| Formula | Space group | System | Method | Remark | Volume [Å³/atom] | expt. |
|---|---|---|---|---|---|---|
| calcium fluoride | #136 | - | PET-MAD-S 1.6 (machine-learned potential) | - | 15.9 | CaF2 (Fm-3m): volume 13.59 Å³/atom (298 K, diffraction) |
| ZrNbW2Ge2 | #99 | - | HSE06 | - | 16.9 | - |
| NiMoO3 | #148 | +2% biaxial strain in the (0001) plane | r2SCAN | - | 10.4 | - |
| Ti2CoAl3 | R-3m | - | r2SCAN | - | 14.6 | - |
| InSb2GaAlAs5 | #8 | - | LDA | - | 26.1 | - |
| Nb5Ni | Cmmm | -2% biaxial strain in the (001) plane | r2SCAN | - | 16.5 | unstrained Nb5Ni (Fd-3m): volume 16.44 Å³/atom (diffraction) |
| ordered Sr0.5Ca0.5S2 | #13 | - | HSE06 | - | 24.9 | - |
| Zr2TiPtSi4 | Pm | - | PBEsol | - | 15.8 | - |
| KNa2Bi | #225 | - | PBEsol+D3(BJ) | - | 27.7 | - |
| DyNi2O6 | #162 | - | PBEsol | - | 10.5 | - |
| SrZrO3 | Pnma | -1% biaxial strain in the (001) plane | PET-OMat-S (machine-learned potential) | - | 14.0 | unstrained SrZrO3 (Pnma): volume 13.79 Å³/atom (diffraction) |
| Sc6Bi2SbS3 | C2/m | +1.6% uniaxial strain along [010] | MACE-MPA-0 (machine-learned potential) | - | 21.8 | - |
| YCo2SiAs | #42 | - | PBEsol | - | 14.6 | - |
| ordered In0.2Al0.8Sb0.2As0.8 | #160 | - | vdW-DF3-opt1 | - | 25.3 | - |
| hafnon (hafnium silicate) | - | -1.5% biaxial strain in the (001) plane | PBEsol | - | 10.6 | unstrained HfSiO4 (I41/amd): volume 10.73 Å³/atom (diffraction) |
| Ba2TiFeO6 | #225 | - | PBEsol | doubtful | 11.9 | - |
| Ga3ScO6 | #148 | - | PBEsol | - | 10.5 | - |
| K2AsBr5 | #5 | - | r2SCAN | - | 41.2 | - |
| MgCdO2 | I-42d | - | PBEsol | - | 13.8 | - |
| K2NaAgF6 | Fm-3m | - | HSE06 | - | 15.8 | - |
| MgZn2Sb2 | #164 | - | r2SCAN | - | 23.4 | - |
| Na2BaP2 | #139 | - | vdW-DF-C09 | - | 24.5 | - |
| beryllium oxide | #136 | -1% uniaxial strain along [110] | r2SCAN | - | 7.1 | unstrained BeO (P42/mnm): volume 6.97 Å³/atom (diffraction) |
| Zr2ZnAl | #139 | - | r2SCAN | - | 18.8 | - |